Li$_2$PbO$_2$ (lithium lead oxide) (Pmn2$_1$, no. 31) | DFT (r2SCAN) | calculated smallest direct gap: 3.11 eV
GeSi2O6 (P32) | DFT (r2SCAN) | mean atomic volume: 13 Å³/atom
gadolinium oxyhydroxide (P2$_1$, no. 4) | r²SCAN+rVV10 | maximum atomic magnetic moment μ$_{max}$: 6.86 Bohr magnetons | magnetisation μ$_{0M}$: 0.00 T | energy by which FM order is favored over the best competing order: -5 meV per magnetic atom
AuBi$_4$Te$_5$S$_3$ (R3m, no. 160) | DFT (r2SCAN) (remark: the magnetic order is undecided) | maximum atomic magnetic moment μ$_{max}$: 0.24 Bohr magnetons | magnetisation μ$_{0M}$: 0.03 T | modulus of the electron spin polarization P(E$_F$): 70 % | energy by which FM order is favored over the best competing order: 0.0 meV per magnetic atom
A15 SnTa$_3$ | DFT (r2SCAN) | mean atomic volume: 19 Å³/atom [measured: volume 18.36 Å³/atom (diffraction)]
W$_2$Co$_3$Si (tungsten cobalt silicide) (Cmcm, no. 63) | DFT (r2SCAN) | ρ$_{calc}$: 13.33 g/cm³ | energy above the convex hull of competing phases: -6 meV/atom | E$_{coh}$ per atom: 5.98 eV atom⁻¹ | D(E$_F$): 0.74 per eV per atom
Be2Cl3F (P-31m) | r²SCAN+rVV10 | E$_{form}$: -2.1 eV atom⁻¹
CuMnO(PO4) (C2/c) | DFT (r2SCAN) (remark: the magnetic order is undecided) | maximum atomic magnetic moment μ$_{max}$: 3.30 Bohr magnetons | magnetisation μ$_{0M}$: 0.40 T | energy by which FM order is favored over the best competing order: -29 meV per magnetic atom
cobalt(III) fluoride (P4$_2$/mnm, no. 136) | r²SCAN+U | E$_{form}$: -2.1 eV atom⁻¹ [measured: CoF3 (R-3c): formation enthalpy -790 kJ/mol, or -2.05 eV/atom (298 K)]
Rb2KFeF6 (Fm-3m), start: HSE06 | spin-polarised G0W0@HSE06 (with PBE+U's spin-orbit coupling added) | E$_g$ (HSE06+G0W0+SOC): 8.45 eV | conduction band edge spin splitting (HSE06+G0W0 with SOC): 1.16 eV | E(lowest empty d) − E$_{CBM}$ (G₀W₀/HSE06 + SOC): 0.00 eV
Si4As2S11 (Cm) | hybrid DFT (HSE06) | calculated smallest direct gap: 3.39 eV
IrPSe (R3) | DFT (r2SCAN) | magnetization M: 0.0 μB/atom
BaMnO$_2$ (barium manganese oxide) (P4/mmm, no. 123) | r²SCAN+rVV10 | E$_{form}$: -2.4 eV atom⁻¹
intermetallic Li$_2$AlSn$_3$ (P2/m, no. 10) | a learned potential, on a structure that the potential relaxed and DFT didn't | MLIP-relaxed volume (no DFT relaxation): 20.80 Å³/atom | MLIP formation energy (MLIP-relaxed structure, no DFT relaxation): -0.159 eV atom⁻¹ | MLIP energy above competing phases (MLIP-relaxed structure, no DFT relaxation): 79 meV/atom
ZrRhBi (F-43m), gap: HSE06, wavelength: 589, thickness: 500 | an independent-particle absorption spectrum with spin-orbit coupling (PBE, with HSE06's shift) | calculated SOC-included offset of the absorption edge above E$_g$: 0.51 eV | difference in optical absorption threshold between polarizations including spin-orbit interaction: 0.00 eV | absorption coefficient α at λ = 589 nm (SOC included): 9.18 per μm | solar cell efficiency limit η$_{max}$ at 500 nm absorber thickness including spin-orbit interaction: 17.6 % | index of refraction at λ = 589 nm with spin–orbit interaction: 5.31 | birefringence at 589 nm with SOC: 0.000
BaAg$_2$C$_4$N$_4$ (I4/mmm, no. 139), compare: mixture | LDA against the same mixture | ΔE$_{LDA}$ vs. competing-phase mixture: 430 meV/atom
intermetallic Pu$_3$Ru$_2$In (P4/mmm, no. 123) | DFT-PBE | E$_{form}$: -0.2 eV atom⁻¹
Pb$_2$BeO$_3$ (lead beryllium oxide) (P321, no. 150) | DFT-PBE | E$_{form}$: -1.6 eV atom⁻¹
TmNi3IrB4 (Pmn21, No. 31) | DFT-PBE | bulk modulus K: 220 GPa
PHF$_2$ (Cm, no. 8) | r²SCAN+D4 | calculated bandgap: 4.1 eV
GdYFe$_2$O$_6$ (gadolinium yttrium iron oxide) (Pmc2$_1$, no. 26) | r²SCAN+U | E$_{form}$: -2.8 eV atom⁻¹
V$_3$O$_{10}$As (Pc, no. 7) | r²SCAN+U | calculated bandgap: 2.2 eV
Ag$_2$HgSnS$_4$ (silver mercury tin sulfide) (Pmn2$_1$, no. 31) | r²SCAN+rVV10 | bulk modulus K: 59 GPa
Na3Fe2S4 (P-1) | DFT (r2SCAN) | mean atomic volume: 22 Å³/atom [measured: Na3Fe2S4 (Pnma): volume 21.00 Å³/atom (diffraction)]